Formula, Space group, Case, Functional, Remark, Result, lab value
cubic Rb3Bi(110), -, 6.3 Å film, DFT (PBEsol), -, IP 2.16 eV, -
Ti4CSb2, I4/mmm, -, PET-OMAD-S (machine-learned potential), -, volume 16.9 Å³ per atom, -
Ag3Al5, Cm, "(010) surface, 7.3 Å film", r2SCAN meta-GGA, -, electron work function 4.17 eV, -
Zn7Al, P-6m2, "neutral Zn vacancy (V_Zn) (site 2 of 3), 48-atom cell", r²SCAN+D3(BJ)-ATM, -, electronic DOS in a window of about ±0.4 eV centered on the Fermi energy 0.199 states/eV per atom, -
ScNiGe, Pnma, "(010) surface, 6.1 Å film", r2SCAN meta-GGA, -, electronic DOS in a window of about ±0.2 eV centered on the Fermi energy 0.571 states/eV per atom, -
Si2Ge3C3, Cm, -, DFT (PBEsol), -, K_0 152 GPa, -
MoGeSi, P4/mmm, "W on the Mo site (W_Mo) (next to 8 Ge and 2 Si), 1 in 8", DFT (PBEsol), -, electronic DOS in a window of about ±0.4 eV centered on the Fermi energy 0.194 states/eV per atom, -
Sc5As3, P63/mcm, "neutral As vacancy (V_As), 32-atom cell", MS1, -, electronic DOS in a window of about ±0.4 eV centered on the Fermi energy 0.796 states/eV per atom, -
Cs2NaNbOF5, I4mm, "Ta on the Nb site (Ta_Nb), 1 in 4", WC, doubtful: it includes the strain energy of another functional's geometry, substitutional energy -0.05 eV, -
orthorhombic SiAs2, -, "nanosheet, 2 layers", GW (G₀W₀@r²SCAN), -, calculated minimum vertical band gap 2.167 eV, -
BiGaTeO6(11-20), P312, 10.4 Å film, DFT-LDA, -, calculated minimum vertical band gap 2.332 eV, "bulk BiGaTeO6 (P312): band gap = 3.49 eV (298 K, UV-vis diffuse reflectance)"
WMoTe4, Cmm2, -, DFT-LDA, -, directionally averaged hole effective mass (harmonic mean) 1.624 m₀, -
SrAg3Al2, Cmcm, "neutral N interstitial (N_i), 24-atom cell, from the pure elements", HSE06 hybrid DFT, doubtful: it includes the strain energy of another functional's geometry, formation energy -0.15 eV, -
Zr4GeC2S, P-6m2, -, DFT (PBEsol), -, K_0 166 GPa, -
CsBeF3(100), P212121, 9.6 Å film, PET-MAD-S 1.6 (machine-learned potential), doubtful, E_surf 0.32 J/m^2, -
LaRhPdSi2(100), I-4m2, 4.1 Å film, r²SCAN+SOC, -, electron work function 3.86 eV, -
PdAgSn4, P4/mmm, -, SG4, doubtful, electronic DOS in a window of about ±0.4 eV centered on the Fermi energy 0.474 states/eV per atom, -
TaRhNiZn, I-4m2, -, r²SCAN-L, -, calculated band gap E_g 0.00 eV, -
La3Au2As4, C2/m, -, HSE06 hybrid DFT, doubtful: it includes the strain energy of another functional's geometry, formation energy from the elements -1.15 eV per atom, -
HfZr2S4Se2, P3m1, "Lu on the Hf site (Lu_Hf), 1 in 4", DFT-LDA, doubtful: it includes the strain energy of another functional's geometry, substitutional energy 0.10 eV, -
LiNbTe2, P63/mmc, "Zr on the Nb site (Zr_Nb), 1 in 8", DFT (PBEsol), -, substitutional energy -1.08 eV, -
BaMgLa2O5, Immm, -, DD-RSH-CAM, -, calculated largest eigenvalue gap in the neighborhood of the Fermi level 5.280 eV; calculated HOMO-LUMO energy gap ΔE_HL 5.280 eV, -
WAlO4, Cmmm, -, r²SCAN+SOC, -, electronic DOS in a window of about ±0.4 eV centered on the Fermi energy 0.172 states/eV per atom, -
L21 TaNi2Al(110), -, 12.6 Å film, HSEsol+SOC, -, electron work function 4.55 eV, -
HfZr4C5, C2/m, "neutral Zr vacancy (V_Zr) (site 2 of 2), 30-atom cell", r2SCAN meta-GGA, -, electronic DOS in a window of about ±0.4 eV centered on the Fermi energy 0.318 states/eV per atom, -
L12 TaCo3, Pm-3m, "Sb substituting for Co, 1 in 24", vdW-DF2, doubtful, substitutional energy 1.72 eV, -
RbGeSbBr6, P312, -, AM05, -, calculated largest eigenvalue gap in the neighborhood of the Fermi level 2.610 eV; calculated HOMO-LUMO energy gap ΔE_HL 2.610 eV, -
CsAuF6(11-20), R-3, 8.0 Å film, DFT (PBEsol), -, electron affinity χ 6.32 eV, -
CoPd2Ni4, R3m, "(11-20) surface, 5.1 Å film", SevenNet-l3i5 (machine-learned potential), -, E_surf 1.82 J/m^2, -
Nb3Ge, Cmcm, -, PBEsol+DMFT, -, calculated band gap E_g 0.00 eV, "Nb3Ge (Pm-3n): band gap = 0 eV (a metal, no gap)"
FeNi4, -, "(100) film, about 7 Å thick ({211} on the underlying cubic axes)", DFT-LDA, -, magnetic moment 1.06 μB/atom, -
NiSeO3, Pnma, -, DFT (PBEsol), not the ground state, largest local magnetic moment (spin contribution) 1.580 μB, "ordered moment = 2.11 μB (perovskite, for Ni, 2.3 K, neutron powder diffraction)"